crystal, space group, case, theory, remark, result, measured
zinc-blende MgSe, F-43m, +0.75% biaxial strain in the (111) plane, DFT (PBEsol), -, volume 26.4 Å³/atom, -
ordered Zr1.5Ti0.5NbN3, #156, -, MACE-MPA-0 (machine-learned potential), -, lowest optical phonon at the zone centre (negative if imaginary) 80.71 cm⁻¹, -
ordered In0.5Al0.5BN2, #6, -, SevenNet-0 (machine-learned potential), -, energy of formation -0.58 eV/atom, -
Nb2Ta4C3, #156, -, r²SCAN-L, doubtful: it includes the strain energy of another functional's geometry, energy of formation -0.64 eV/atom, -
Ni2RuY3, #123, -, DFT (PBEsol), without LO-TO splitting, top optical phonon 204 cm-1, -
Cu4S3O, #121, at 2.5 GPa, DFT (r2SCAN), -, change in volume -2.683 %, -
Pb2AgLiI6, #146, -, hybrid DFT (HSE06), -, theoretical smallest direct gap 3.264 eV, -
AlAsO4, #82, -, DFT (PBEsol), -, volume 16.4 Å³/atom, AlAsO4 (P3121): volume = 13.68 Å³/atom (diffraction)
Hg2MgO3, #71, -, DFT (PBEsol), -, energy of formation -1.01 eV/atom, -
C54 TiSi2, -, "(001) biaxial strain, ε = -1.2%", PBEsol+DMFT, -, largest lasting moment of a d shell in the paramagnet 0.056 μB; largest instantaneous moment of a d shell 1.640 μB; mass enhancement of the quasiparticles 1.092, -
Al2Zn3O6, #160, -, DFT (PBEsol), -, lowest optical phonon at the zone centre (negative if imaginary) 60.24 cm⁻¹; mean electronic relative permittivity 3.987; mean lattice thermal conductivity at 300 K 12.99 W/(m K); lattice thermal conductivity across the c axis at 300 K 15.60 W/(m K); lattice thermal conductivity along the c axis at 300 K 7.769 W/(m K); mean lattice thermal conductivity at 300 K with a single isotope of each element 13.55 W/(m K), -
LuNaTe2, #166, -, PET-MAD-S 1.6 (machine-learned potential), -, bulk modulus 33 GPa, -
Th2NAsO, P3m1, "+1.5% biaxial strain in the (0001) plane, other dimensions held", DFT (PBEsol), without LO-TO splitting, top optical phonon 480 cm-1, -
Hf4P, Pm-3m, -, MS-PBEl, -, density of states within about 0.2 eV of the Fermi level 1.012 states/eV per atom, -
Ti6PtAl2, P-62m, -, DFT (PBEsol), without LO-TO splitting, top optical phonon 368 cm-1, -
SnInBr3, #12, -, DFT (PBEsol), -, hole mass (harmonic mean over directions) 0.525 m_e; shear modulus (Hill average) 5.33 GPa; Young's modulus (Hill average) 13.94 GPa; highest zone-centre vibration of the computed cell 162.7 cm⁻¹; Poisson's ratio (Hill average) 0.308; longitudinal speed of sound in a polycrystal 2.042 km/s, -
Ru3Ni2Al5, P4/mmm, -, rSCAN, -, volume 12.7 Å³/atom, -
Zn6ZrO8, Fm-3m, -, MACE-MPA-0 (machine-learned potential), -, energy of formation -1.73 eV/atom, -
Cd2HgZnTe4, Cm, -, PET-OMat-S (machine-learned potential), -, energy of formation -0.38 eV/atom, -
AgBSeS, #9, -, DFT (PBEsol), -, volume 20.5 Å³/atom, -
AlInBeTe2Se2, #5, -, DFT (PBEsol), -, mean distance from Se to its 3 nearest neighbours 2.432 Å; mean distance from Te to its 3 nearest neighbours 2.614 Å, -
GaNi2Pd, #123, -, HISS, doubtful: the cell isn't fully relaxed, density of states within about 0.4 eV of the Fermi level 0.279 states/eV per atom; spin polarisation near the Fermi level -5.30 %; largest spin moment on one atom 0.985 μB, -
AuLiCs2F6, #139, shear strain of +2.25% between the [110] and [001] directions, DFT (r2SCAN), -, lowest optical phonon at the zone centre (negative if imaginary) 56.27 cm⁻¹; mean electronic relative permittivity 2.571; long-wavelength refractive index (mean over directions) 1.603, -
Hf2Pt3, I4/mmm, -, DFT (PBEsol), -, energy of formation -1.09 eV/atom, -